Si₃C (Imm2, orthorhombic), (001) in-plane biaxial strain of -4.5% | GFN1-xTB (tight binding) | calculated band gap: 0.00 eV
InAg₂Sm (I4/mmm, tetragonal) | HSE | volume: 22.3 Å³/atom; vs lab value: InAg2Sm (Fm-3m): volume 21.45 Å³/atom (diffraction)
Sc₃La₂P₄As (Imm2, orthorhombic), (010) in-plane biaxial strain of +0.8% | GGA-PBEsol (remark: without LO-TO splitting) | highest zone-center phonon frequency: 319 cm-1
MnFe2Pt (I4/mmm) | r²SCAN (remark: not the ground state) | density of states within about 0.2 eV of the Fermi level: 0.704 states/eV per atom | mean Fermi velocity: 4.095 10⁵ m/s | spin polarisation near the Fermi level: -51.21 % | elastic constant C11: 161.3 GPa | elastic constant C12: 199.0 GPa | elastic constant C13: 120.9 GPa
ZnHOF (R3m), started as R3m | SOGGA11 | volume: 11.9 Å³/atom; vs lab value: ZnHOF (Pnma): volume 9.38 Å³/atom (diffraction)
HfAuLi2 (F-43m) | GGA-PBEsol | formation energy: -0.19 eV/atom
ZnNaP (P6₃/mmc, hexagonal) | r²SCAN | hole mass (harmonic mean over directions): 0.238 m_e
AlGa₄N₂As₃ (R3m, rhombohedral) | r²SCAN | lowest optical phonon at the zone centre (negative if imaginary): 48.62 cm⁻¹